HSE06@PBE gives InAl2P3 [P3m1] a computed minimum direct band gap of 2.741 eV.
MACE-MPA-0 (machine-learned potential) gives B2 AuZn [Pm-3m] (+0.5% uniaxial strain along [111]) a mean atomic volume of 16.2 Å^3/atom. As measured, unstrained AuZn (Pm-3m) has a volume of 15.48 Å³/atom (diffraction).
AM05 predicts that tetragonal CSi2 [I-4m2, No. 119] has a density of states within about 0.2 eV of the Fermi energy of 0.227 states/eV per atom.
PET-OMAD-S (machine-learned potential) gives gray antimony (Sb) (ε_biax = -2% in the (10-10) plane) a strain energy per atom of 5.161 meV atom⁻¹ and a half-trace of the in-plane stress tensor (compression negative) of -1.447 GPa.
r2SCAN gives tetragonal K2PdBr4 [P4/mmm, No. 123] (uniaxial strain ∥ [001]: +2%) an average lateral strain of -0.369 %.
PET-MAD-S 1.6 (machine-learned potential) gives trigonal InAuPdSn [P3m1, No. 156] an elastic stiffness coefficient c44 of 44.30 GPa and a Hill-averaged Poisson ratio of 0.379.
PBE predicts that tetragonal MoRuCo2 [P4/mmm, No. 123] (remark: without LO-TO splitting) has a highest Γ-point phonon frequency of 224 cm⁻¹.
LDA gives zinc-blende ZnSe [F-43m] (+2% biaxial strain in the (110) plane) a computed minimum direct band gap of 1.115 eV. Experimentally, unstrained ZnSe (F-43m) has a band gap of 2.67 eV (300 K, direct).
r2SCAN predicts that cubic ordered Mg0.75Zn0.25O [Pm-3m, No. 221] (ε_biax = -3% in the (001) plane) has a strain energy per atom of 20.93 meV atom⁻¹ and a half-trace of the in-plane stress tensor (compression negative) of -12.29 GPa.
PBE predicts that TiVCN [P3m1] has a density of states within about 0.2 eV of the Fermi energy of 0.306 states/eV per atom, an average vF of 3.180 10⁵ m/s, a directionally averaged bare plasma frequency of 3.123 eV, a basal-plane Drude plasma energy ħω_p of 2.627 eV, an unscreened plasma frequency along c of 3.932 eV and a ρ × λ (directional average) of 18.46 10⁻¹⁶ Ω m².
PET-OMAD-S (machine-learned potential) predicts that cubic ZnO [F-43m, No. 216] (pressurized to 1.5 GPa) has a Hill shear modulus of 37.22 GPa, a Young's modulus E in the Hill approximation of 103.1 GPa, an elastic stiffness coefficient c11 of 174.7 GPa, an elastic stiffness coefficient c12 of 136.9 GPa, an elastic stiffness coefficient c44 of 58.48 GPa and a Hill-averaged Poisson ratio of 0.385. Experimentally, ZnO (P63mc) at ambient pressure has a shear modulus of 44.2 GPa. Experimentally, ZnO (hexagonal, P63mc) at ambient pressure has a Young's modulus of 122 GPa (polycrystal, 293 K). Experimentally, ZnO (zincite, P63mc) at ambient pressure has a Poisson's ratio of 0.357.
PBEsol+SOC predicts that hexagonal close-packed Os ((0001) in-plane biaxial strain of +1.6%, no out-of-plane cell relaxation) has a density of states within about 0.2 eV of the Fermi energy of 0.631 states/eV per atom and an average vF of 7.249 10⁵ m/s.
r2SCAN gives rock-salt PbS (ε_biax = +1% in the (001) plane) a mean atomic volume of 27.1 Å^3/atom. In experiments on unstrained PbS (Fm-3m), the volume is 26.06 Å³/atom (250 K, diffraction).
PBEsol gives hexagonal close-packed Lu (ε_biax = +3% in the (0001) plane) an in-plane ρλ product of 14.45 10⁻¹⁶ Ω m², a ρλ figure of merit for c-axis transport of 6.020 10⁻¹⁶ Ω m², a strain energy per atom of 16.74 meV atom⁻¹ and a half-trace of the in-plane stress tensor (compression negative) of 3.192 GPa.
PBEsol predicts that monoclinic TlBiTe2 [C2/m, No. 12] has a bulk modulus B of 35 GPa.
PBE gives cubic BN [F-43m, No. 216] a computed energy band gap of 4.47 eV. Measurements on it find a band gap of 6.4 eV (cubic).
PBEsol predicts that orthorhombic TaMo3 [Cmmm, No. 65] has a theoretical density of 12.29 g cm⁻³, a mean nearest-neighbour distance of 2.703 angstrom, a unit-cell parameter a of 3.159 angstrom, a b lattice parameter of 4.506 angstrom, a unit-cell parameter c of 8.902 angstrom and an average Ta-site bond length (8 nearest neighbors) of 2.761 angstrom.
MEAM (force field) predicts that L10 CuPd [P4/mmm, No. 123] has a mean atomic volume of 12.7 Å^3/atom. In experiments on CuPd (Pm-3m), the volume is 13.34 Å³/atom (diffraction).
mBJ predicts that cubic ZnTe [F-43m, No. 216] has a computed minimum direct band gap of 2.573 eV. As measured, it has a band gap of 2.2 eV (cubic, 298 K).
PBEsol gives tetragonal TiTaAl2 [P4/mmm, No. 123] a lowest zone-center optical phonon frequency (negative if imaginary) of 132.9 cm⁻¹, a phonon-induced electrical resistivity parallel to the basal plane at 300 K of 15.83 uOhm cm, a phonon-limited resistivity along the c axis at 300 K of 16.90 uOhm cm, an electron-phonon coupling constant λ of 0.383 and an electron mean free path λ (300 K) of 6.929 nm.
PBEsol gives WMoGe2Si2 [P4mm] a lowest zone-center optical phonon frequency (negative if imaginary) of 137.3 cm⁻¹, a phonon-induced electrical resistivity parallel to the basal plane at 300 K of 22.47 uOhm cm, a phonon-limited resistivity along the c axis at 300 K of 13.43 uOhm cm, an electron-phonon coupling constant λ of 0.105 and an electron mean free path λ (300 K) of 26.54 nm.
EAM (force field) predicts that Cu [Fm-3m] (+1.6% biaxial strain in the (001) plane, other dimensions held) has a strain energy per atom of 5.574 meV atom⁻¹ and a half-trace of the in-plane stress tensor (compression negative) of 4.521 GPa.
PET-OMAD-S (machine-learned potential) predicts that tetragonal RhNiAl2 [P4/mmm, No. 123] has a bulk modulus B of 173 GPa.
PBEsol gives cubic C [Fd-3m, No. 227] (ε_biax = -1.6% in the (001) plane) a mean atomic volume of 5.4 Å^3/atom. In experiments on unstrained C (Fd-3m), the volume is 5.67 Å³/atom (293 K, diffraction).